Simulation summary

Formula	Space group	System	observed	Functional	Remark	Result
Mn6N2PdRu	P4/mmm	-	-	PBEsol	doubtful	total magnetic moment per atom 1.18 μB per atom
HfSSe	-	two-dimensional crystal	-	PBEsol	-	EA 5.07 eV
HfMoO8Zr2	P-4m2	-	-	PBE	-	cell length a 3.582 angstrom; unit-cell parameter c 10.28 angstrom; density ρ 7.364 g/cm³; mean nearest-neighbour (NN) spacing 2.095 angstrom
VTaSe4	P-6m2	spins ferromagnetic	-	PBE+D3(BJ)	-	atomic volume 20.4 A^3/atom
CoF10Ni3Rb2	P-1	-	-	PBE+U	-	heat of formation -2.48 eV atom⁻¹
caesium hexachloroplatinate	Fm-3m	-	highest zone-centre phonon = 338.9 cm⁻¹ (low-temperature Raman)	PBE	without LO-TO splitting	highest-frequency Γ mode without LO–TO splitting 318 cm-1
molybdenum monocarbide	F-43m	-	-	PBEsol	-	atomic volume 12.5 A^3/atom
CNY	C2/m	-	-	r2SCAN	-	atomic volume 14.2 A^3/atom
ZnGeN2	R-3m	+1.5% biaxial strain in the (10-10) plane	-	PBEsol	doubtful	hole effective mass (harmonic mean over directions) 0.613 mₑ
GaN4Sc3	P-43m	-	-	GW (G0W0 from PBE)	-	computed band gap 3.01 eV
Ge5Si4Sn	R3m	ε_[0001] = +1.6%, uniaxial	-	GFN1-xTB (tight binding)	-	strain energy per atom 2.132 meV/atom; uniaxial stress σ (positive in tension) 1.725 GPa
titanium orthosilicate	Cmmm	ε_[100] = -0.75%, uniaxial	-	PBE	doubtful	mean high-frequency relative permittivity 5.737
Cd3Se2Te	Imm2	-	-	PBE	-	cell length a 4.475 angstrom; b-axis lattice constant 13.41 angstrom; unit-cell parameter c 6.308 angstrom; density ρ 5.463 g/cm³; mean nearest-neighbour (NN) spacing 2.705 angstrom
CdMgO4Zn2	Amm2	-2.4% isotropic strain within the (001) plane	-	PBE	doubtful	mean high-frequency relative permittivity 5.093; directionally averaged long-wavelength refractive index 2.257
clinopyroxene Ge2MnNaO6	-	-	ordered moment = 1.92 μB (for Mn, 3 K, neutron powder diffraction)	PBE+U	-	largest atomic spin magnetic moment 3.890 μB
In2GaAl3As6	Cm	-	-	HSE06@PBE	-	computed band gap 1.15 eV
Hf3O8Zr	Cm	-	-	SevenNet-l3i5 (machine-learned potential)	-	G_VRH 44.23 GPa; aggregate Young's modulus Y (VRH) 122.7 GPa; Poisson's ratio (Hill) 0.388; longitudinal acoustic velocity (polycrystalline average) 5.751 km/s; S-wave velocity of the polycrystalline material 2.464 km/s; Debye temperature (elastic) 341.3 K
CaLiSi	P4/nmm	-	-	PBEsol	-	atomic volume 21.5 A^3/atom
GeSnTe2	R-3m	-	-	PBE	-	computed direct band gap 0.278 eV
AlB2-type tantalum diboride	-	-	-	PBEsol	without LO-TO splitting	highest-frequency Γ mode without LO–TO splitting 809 cm-1
Al4SSe3	P3m1	+2.4% isotropic strain within the (0001) plane	-	r2SCAN+D3(BJ)	-	out-of-plane strain ε⊥ for the (0001) orientation -1.300 %
lithium hydride	Fm-3m	+1% isotropic strain within the (001) plane	-	PET-OMAD-S (machine-learned potential)	-	strain energy per atom 0.478 meV/atom; average in-plane stress (tensile positive) 1.016 GPa
GeSi	P-6m2	-	-	HSE06@PBE	-	computed direct band gap 0.990 eV
AlB3N4	Pmm2	at 1 gigapascals	-	PBE+D3(BJ)	-	cell length a 2.635 angstrom; b-axis lattice constant 6.452 angstrom; unit-cell parameter c 4.700 angstrom; density ρ 2.399 g/cm³; mean nearest-neighbour (NN) spacing 1.498 angstrom